Simulation summary

Compound; Symmetry; System; Method; Remark; Result; experiment
IrNiSr2O6; I4/m, tetragonal; -; r²SCAN; -; theoretical band gap 0.70 eV; -
Hf12PbCa7O32; Cm, monoclinic; -; r²SCAN; -; "density 7.04 g/cm³; energy above competing phases 69 meV/atom; cohesive energy 7.09 eV/atom"; -
Zr2Co3Ge4; Cmce; no spin; r²SCAN; -; formation energy -0.47 eV/atom; -
Si2Te; Cmcm; -; optB86b-vdW; -; magnetic moment 0.00 μB/atom; -
AlBiTeO6; P-31c, trigonal; (11-24) facet; r2SCAN+rVV10; -; surface energy 1.19 J/m2; -
Ba2GdCu3O7; Pmmm; -; r²SCAN; -; "largest atomic moment 6.88 μB; magnetisation 0.00 T; size of the spin polarisation at Fermi level 0.00 %; lead of parallel spins over the best other order -54 meV per magnetic atom"; ordered moment 7.4 μB (for Gd, neutron diffraction)
Cs16OF15; R-3m, rhombohedral; (11-23) facet; r²SCAN; perhaps lowered by a distortion; surface energy 0.23 J/m2; -
Ba2OTe; P4/nmm, tetragonal; -; HSE; -; theoretical band gap 2.64 eV; optical gap 3.0 eV (approximate value)
Sr3Si2As4; C2/c, monoclinic; (2 4 -1) facet; r2SCAN+rVV10; -; surface energy 0.67 J/m2; -
Cu2CeGe2; I4/mmm, tetragonal; (1 0 3) facet; RPBE; -; adsorption energy of N by RPBE -0.10 eV; -
Zn6Hf7; I4/mmm, tetragonal; -; r²SCAN; -; "shear modulus 59 GPa; Young's modulus 152 GPa"; -
Rb2SrBr4; Pbam; -; r2SCAN+rVV10; -; formation energy -2.18 eV/atom; -
GaCu12Si3; P4/mmm, tetragonal; -; r²SCAN; -; "density 8.10 g/cm³; energy above competing phases 30 meV/atom; cohesive energy 4.03 eV/atom; states at Fermi level 0.26 per eV per atom"; -
Be2PbTl2F8; R-3m, rhombohedral; -; HSE; -; theoretical least direct gap 5.90 eV; -
Mg2Si; Fm-3m; -; GGA-PBEsol; -; theoretical band gap 0.11 eV; band gap 0.78 eV (optical indirect gap)
Bi4SiSe7; P-3m1, trigonal; -; vdW-DF-cx; -; volume 26.9 Å³/atom; -